Calculated properties

At the revPBE level, SrCaZr2O6 (Imm2, #44) shows a calculated smallest direct gap of 3.862 eV. At the GGA-PBEsol level, InGe (I-4m2, #119) shows a density of 7.048 g/cm³, a mean distance to the nearest neighbour of 2.819 Å, a lattice constant a of 5.436 Å, a lattice constant c of 2.989 Å and a mean distance from the In site to its 6 nearest neighbours of 2.876 Å. According to GGA-PBEsol, HfTaTi2Si4 (Pmmm, #47) (at 6 GPa) has a volume of 14.6 Å³/atom. At the PBE+D3 level, InGa2AlO6 (Cm, #8) shows a mean electron mass of 0.23 m_e. According to GGA-PBE, MoRuN2 (Cmc21, #36) (biaxially strained by +2% in the (001) plane, cell otherwise fixed) has a calculated band gap of 0.00 eV. According to HSE, TiSiO4 (Cmmm) (+1.5% uniaxial strain along [001]) has a calculated band gap of 2.70 eV. At the PET-OMat-S (machine-learned potential) level, TaV2C2Si (P3m1, #156) shows a shear modulus (Hill average) of 134.6 GPa, a Young's modulus (Hill average) of 335.2 GPa, an elastic constant C11 of 368.0 GPa, an elastic constant C12 of 122.1 GPa, an elastic constant C13 of 156.8 GPa and an elastic constant C33 of 369.3 GPa. Measurements on AlN (F-43m) find a highest zone-centre phonon of 646 cm⁻¹ (film, infrared spectroscopic ellipsometry). At the GGA-PBEsol level, AlN (remark: without LO-TO splitting) shows a top optical phonon of 718 cm-1.